Simulation summary

## Ti3F6Br4Cl2 (C2/m)
PET-MAD-S 1.6+D3(BJ) (machine-learned potential) results
enthalpy of formation: -2.62 eV/atom

## Pb3SnO4 (I4mm), free-standing 2D crystal, N = 2 layers
rev-vdW-DF2 results
remark: doubtful
VBM depth below vacuum: 3.74 eV

## AlBa2Sb (Amm2)
PBE+D3 results
calculated band-gap energy: 0.00 eV

## L21 Ni2MnSb, (110) slab, 8.4-Å-thick slab
r2SCAN results
DOS near E_F (about ±0.2 eV): 0.564 states/eV per atom
spin polarisation in the vicinity of the Fermi level: -21.51 %
maximum site-projected spin moment: 4.133 Bohr magnetons

## NiMoP (P-62m), neutral P-on-Mo antisite defect, calculated in a cell of 27 atoms
revPBE results
DOS near E_F (about ±0.4 eV): 0.572 states/eV per atom

## arsenopyrite (FeAsS), (001) slab, 5.3-Å-thick slab
MACE-MPA-0 (machine-learned potential) results
surface energy per unit area: 1.06 J m⁻²

## Si-III, (110) slab, slab thickness 4.7 Å, H-passivated
PBEsol results
VBM depth below vacuum: 5.03 eV

## BaSi2 (P6/mmm), neutral Si self-interstitial, 36-atom supercell, Ba-rich conditions
PBE results
remark: doubtful: it includes the strain energy of another functional's geometry
defect formation enthalpy ΔH_f: 4.49 eV

## beta-CsCl, (110) slab, 14.6-Å-thick slab
PBE results
calculated lowest direct bandgap: 4.316 eV
experimental value: bulk CsCl (Pm-3m): band gap = 8.3 eV

## Al2GaScP4 (P4/mmm), neutral Ga-on-Sc antisite defect, (001)-oriented, in-plane biaxial strain of +3%, supercell size 32 atoms
r2SCAN results
DOS near E_F (about ±0.4 eV): 0.265 states/eV per atom

## Ga3InTe2Se2 (P3m1), Sn on the Ga site (next to 1 Ga and 3 Te), 1-in-12 replacement
PBE+D3(BJ) results
substitution energy: 1.04 eV

## B2 RuHf, (110) slab, 9.1-Å-thick slab
r2SCAN results
DOS near E_F (about ±0.2 eV): 0.557 states/eV per atom

## AlNi2As (Pmc2_1), (010) slab, 16.7-Å-thick slab
PBEsol results
avg. NN distance r_NN: 2.322 Å
z_max − z_min of the slab's atomic positions: 15.91 Å
shortest interatomic distance: 2.226 Å

## rock-salt AgCl (Fm-3m)
PBE results
unit-cell parameter a: 5.606 Å
experimental value: a = 5.558 Å (rock salt)

## Zn2HgMg2Te5 (Cm), neutral Mg self-interstitial, calculated in a cell of 30 atoms
PBE results
max. displacement of host atoms: 1.949 Å

## CuPt-type In0.5Ga0.5P, (11-20) slab, 7.9-Å-thick slab
PBEsol results
calculated band-gap energy: 0.95 eV
experimental value: bulk In0.5Ga0.5P (CuPt-ordered, R3m): band gap = 1.85 eV (298 K, ordered alloy, smallest gap observed)